ε-Cu3Sn (Pmmn): calculated and measured properties

Lattice thermal conductivity at 300 K. Experiment gives 70.4 W/(m K) (thermal conductivity, orthorhombic Cu3Ti type). Calculations give 1.9 W/(m K) with r²SCAN.

Thermal expansion at 300 K. Measurements give 19 10⁻⁶/K (polycrystal, 293 K, push-rod dilatometry from -50 to 200 C). Calculations give 19.2 10⁻⁶/K with r²SCAN and 19.3 10⁻⁶/K with r²SCAN, quasi-harmonic to first order.

Formation energy. Measurements give -32.8 kJ/mol, or -0.085 eV/atom (formation enthalpy, orthorhombic Cu3Ti type). Calculations give 0.011 eV/atom with r²SCAN+rVV10, -0.02 eV/atom with PBE+rVV10L, -0.003 eV/atom with SevenNet-0 (machine-learned potential), 0.005 eV/atom with MACE-MPA-0 (machine-learned potential), -0.053 eV/atom with HSE06, -0.012 eV/atom with LDA, 0.007 eV/atom with WC, 0.028 eV/atom with PET-MAD-S 1.6 (machine-learned potential), 0.005 eV/atom with PBE, -0.024 eV/atom with PBEsol, 0.032 eV/atom with r²SCAN, 0.009 eV/atom with BEEF-vdW, -0.003 eV/atom with PET-OMat-S (machine-learned potential) and -0.021 eV/atom with PET-OMAD-S (machine-learned potential).

Young's modulus. Measurements give 123.2 GPa (ultrasonic pulse-echo). Calculations give 96.01 GPa with MACE-MPA-0 (machine-learned potential), 123 GPa with PBEsol, 129 GPa with r²SCAN+rVV10 and 121 GPa with r²SCAN.